Calculated properties

formula, space group, system, functional, result, experiment
In5P3As2, I-4m2, -, PBE0, calculated smallest valence-to-conduction band gap at the same k-point 1.358 eV, "In5P3As2 (alloy, F-43m): band gap 0.93 eV (film, 4 K, photoluminescence)"
Rb2FCl, "R-3m, no. 166", -, TASK, calculated smallest valence-to-conduction band gap at the same k-point 8.413 eV, -
ordered Ba0.75Sr0.25O, "Cmmm, no. 65", -, DSH, calculated smallest valence-to-conduction band gap at the same k-point 4.811 eV, -
Na2Al2P2S, "C2/m, no. 12", -, HSE, calculated smallest valence-to-conduction band gap at the same k-point 3.028 eV, -
Cs2SnF3Br, "I4mm, no. 107", -, GAM, calculated smallest valence-to-conduction band gap at the same k-point 3.699 eV, -
InVO4-III, -, +0.75% biaxial strain in the (100) plane, GGA-PBEsol, calculated smallest valence-to-conduction band gap at the same k-point 3.137 eV, -
Mg3Zn2O5, C2/m, -1.5% biaxial strain in the (010) plane, GGA-PBEsol, calculated smallest valence-to-conduction band gap at the same k-point 3.070 eV, -
Zn7Se4S2Te, "Cm, no. 8", +5.4% shear strain between [001] and [010], HSE, calculated smallest valence-to-conduction band gap at the same k-point 1.833 eV; elastic strain energy 8.407 meV atom⁻¹; τ 2.172 GPa, -
Ba3Bi2, "P-3m1, no. 164", -, HSE, calculated smallest valence-to-conduction band gap at the same k-point 0.797 eV, -
KAg2SbSe4, "I-42m, no. 121", -, HISS, calculated smallest valence-to-conduction band gap at the same k-point 2.233 eV, -
CaMgTe2, "R-3m, no. 166", -2.4% biaxial strain in the (0001) plane, HSE, calculated smallest valence-to-conduction band gap at the same k-point 3.143 eV, -
KLi2As, "Pmmn, no. 59", -, HSEsol, calculated smallest valence-to-conduction band gap at the same k-point 1.371 eV, -